HSE predicts that orthorhombic Y₂SrO₄ [Cmcm, No. 63] has a calculated least direct gap of 4.76 eV. When Y2SrO4 (Pnma) is measured, the band gap is 6.1 eV (vacuum-ultraviolet reflectance).
HSE predicts that trigonal Sn₂Cs₃HO₃ [P-3m1, No. 164] has a calculated least direct gap of 2.25 eV.
HSE predicts that BaSrS4 [P4/nbm] has a calculated least direct gap of 2.39 eV.
r2SCAN+rVV10 predicts that tetragonal NbBr₄F [I4/m, No. 87] has a calculated least direct gap of 1.71 eV.
r²SCAN predicts that MnCN2 [R-3m] has a calculated least direct gap of 2.37 eV.
HSE gives Lu3O4I [P4/mmm] a calculated least direct gap of 2.73 eV and a density of 8.60 g/cm³.
HSE gives Sr2TeS [R-3m] a calculated least direct gap of 3.13 eV.
HSE predicts that monoclinic LuCs₃I₆ [C2, No. 5] has a calculated least direct gap of 4.86 eV.